First-principles data

r²SCAN+U+rVV10 predicts that Cd3MnI8 in R-3m has a volume of 35.5 Å3/atom.
r²SCAN+rVV10 gives Cu2SnSiTe4 in Fmm2 a volume of 28.4 Å3/atom.
DFT (r2SCAN) gives hexagonal Ga<sub>2</sub>Cs<sub>3</sub>F<sub>9</sub> in #194 a volume of 18.1 Å3/atom. In the lab, Ga2Cs3F9 (P63cm) shows a volume of 18.22 Å³/atom (diffraction).
r²SCAN+U gives trigonal Np<sub>2</sub>AcCs<sub>3</sub>O<sub>9</sub> in #164 a volume of 18.0 Å3/atom.
DFT (r2SCAN) gives rhombohedral Li<sub>2</sub>GeWO<sub>6</sub> in #146 a volume of 10.2 Å3/atom.
DFT (r2SCAN) gives tetragonal GaPtMg<sub>2</sub>La in #107 a volume of 22.1 Å3/atom.
r²SCAN+rVV10 predicts that cubic Bi<sub>12</sub>Pd<sub>4</sub>Sr in #204 has a volume of 28.5 Å3/atom.
DFT (r2SCAN) gives orthorhombic Al<sub>2</sub>Pt<sub>2</sub>Sr<sub>3</sub> in #57 a volume of 25.9 Å3/atom.